Simulation summary

When RbNaTa2O6 (R3m, rhombohedral) is calculated with DFT-LDA, the net magnetic moment μ is 0.00 Bohr magnetons per atom.
When BaCd2Ge2 (I4/mmm, tetragonal) is calculated with r2SCAN meta-GGA, the ω_log (r2SCAN) is 7.6 meV, the clean-limit London penetration depth (r2SCAN) is 74 nm, the clean-limit coherence length (r2SCAN) is 5136 nm and the λ⟨ω²⟩ is 47 meV².
We ran r2SCAN+rVV10 on TlLu(SO4)2 (C2/m) (remark: without LO-TO splitting) and found that its maximum zone-center phonon frequency (no LO-TO splitting) is 1272 cm-1.
We ran an independent-particle absorption spectrum (r2SCAN+rVV10, shifted to HSE06's gap) on uranyl bromide (UO2Br2) (Cmmm, orthorhombic) and found that its refractive-index anisotropy at 589 nm is 0.265, its index of refraction at 589 nm is 2.02 and its calculated absorption onset offset E_onset − E_g is 0.23 eV.
We ran r2SCAN+rVV10 on Ta4PTe4 (P4/mcc, tetragonal) and found that its heat of formation is -0.54 eV atom⁻¹.
When Zr2Ag2Al (I4/mmm, tetragonal) is calculated with r2SCAN meta-GGA, the V/N is 19.2 Å^3/atom.
We ran r2SCAN, from the optical spectrum on 4Hb-tantalum(IV) sulfide and found that its intraband plasma frequency is 3.53 eV.
Experimentally, LaAg2In (Fm-3m) has a volume of 22.90 Å³/atom (diffraction). When LaAg2In (Fm-3m) (compare: mixture) is calculated with RPBE, the V_RPBE is 24.76 Å^3/atom and the formation energy computed using the RPBE functional is -0.365 eV atom⁻¹.
We ran DD-r2SCANH with spin-orbit coupling on Sr2WO5 (Pna21, orthorhombic) and found that its DD-r²SCANH direct–fundamental gap difference E_g,dir − E_g is 0.02 eV.
We ran r2SCAN+rVV10 on Pt3In2Ga (P6/mmm, hexagonal) and found that its V/N is 19.5 Å^3/atom.
We ran DFT (PBE) on Ba4Ag3 (I-43d) and found that its net magnetic moment μ is 0.00 Bohr magnetons per atom.
When CsTi2OTe2 (P4/mmm, tetragonal) is calculated with r2SCAN+rVV10, the V/N is 25.2 Å^3/atom.
When YZrGe2 (Amm2, orthorhombic) is calculated with DFT (PBE), the V/N is 20.8 Å^3/atom.
We ran DFT (PBEsol) on trisodium hexahydroaluminate (Na3AlH6) (R-3, rhombohedral) and found that its net magnetic moment μ is 0.00 Bohr magnetons per atom.
We ran DFT (PBE) on CsCdBi (P213, cubic) and found that its heat of formation is -0.31 eV atom⁻¹.
We ran BEEF-vdW on ZrIn3SiTe (P4/nmm, tetragonal) (compare: mixture) and found that its BEEF-vdW formation energy is -0.372 eV atom⁻¹, its Bayesian error estimate for the energy of formation (BEEF-vdW) is 0.071 eV atom⁻¹, its ensemble uncertainty of the reaction energy for formation from the competing phases is 36 meV/atom and its fraction of the ensemble in which it is lower in energy than the mixture of competing phases is 7 %.
We ran r2SCAN meta-GGA on AlCr3N4 (Pm-3m, cubic) and found that its largest atomic magnetic moment is 2.37 μB, its volume magnetization μ_0M is 0.00 T and its ferromagnetic stabilization energy relative to the lowest competing magnetic order is -215 meV per magnetic atom.
We ran r2SCAN meta-GGA on the (10-10) surface of PrPd2Al3 (P6/mmm) and found that its surface energy γ is 1.39 J m-2.
We ran r2SCAN meta-GGA on Y3Ru (Pnma, orthorhombic) and found that its heat of formation is -0.29 eV atom⁻¹.
We ran r2SCAN meta-GGA on LiRh2Ga (Fm-3m, cubic) and found that its ρ is 9.18 g/cm³, its energy relative to competing phases is 9 meV/atom, its atomisation energy per atom is 4.38 eV atom⁻¹ and its D(E_F) is 0.52 per eV per atom.
We ran r2SCAN meta-GGA on Rb2CoH5 (P4/mmm) and found that its heat of formation is -0.18 eV atom⁻¹.
We ran r2SCAN meta-GGA on Ca5MgTi6O18 (P3, trigonal) (window: 120 400) and found that its position of the strongest Raman peak between 120 and 400 cm⁻¹ is 329 cm-1, its scattering efficiency S of the strongest band at Raman shifts from 120 to 400 cm⁻¹ is 140.2 10⁻⁹ per cm and steradian, its combined scattering efficiency of all Raman peaks from 120 to 400 cm⁻¹ (longitudinal optical phonons omitted) is 561.1 10⁻⁹ per cm and steradian, its area of the dominant Raman band in the 120–400 cm⁻¹ window normalised to the whole-spectrum area is 14 % and its highest zone-centre vibrational wavenumber excluding the longitudinal-optical (LO) shift is 772 cm-1.
When glaserite-type Tl2MoO4 (P-3m1) is calculated with HSE06 hybrid DFT, the calculated VBM–CBM gap is 3.83 eV.
When Ba2ZnTeO6 (C2/m, monoclinic) is calculated with r2SCAN meta-GGA, the V/N is 14.1 Å^3/atom.